GaAl4SbAs4 (#44), 6 GPa by PBE0 -> calculated band gap 2.0 eV
β-cristobalite-type GeO2 (I-42d), +1% biaxial strain in the (001) plane by DFT-PBEsol -> calculated band gap 3.6 eV [lab value: unstrained GeO2 (rutile, P42/mnm): band gap = 4.6 eV (single crystal, spectroscopic ellipsometry)]
SiF4 (#217), 8 GPa by HSE06+D3 -> calculated band gap 10.5 eV
weberite-type La3TaO7, uniaxial strain ε = +1% along [100] by evGW0@r2SCAN -> calculated band gap 5.7 eV [lab value: unstrained La3TaO7 (orthorhombic weberite, Cmcm): band gap = 4.6 eV]
ZnPb3S3Se (#160), same cell size and shape as SnPb3S3Se by rVV10 (remark: doubtful: a control may not isolate what it is meant to, or may not be quite as described) -> calculated band gap 0.7 eV
Mg-Y-Ir-Ga compound MgYIr2Ga2 (#164) by mTASK -> calculated band gap 0.0 eV
RaSnCl3F3 (#1) by hybrid DFT (HSE06) -> calculated band gap 5.0 eV
WMoRu2 (P4/mmm) by hybrid DFT (HSE06) -> calculated band gap 0.0 eV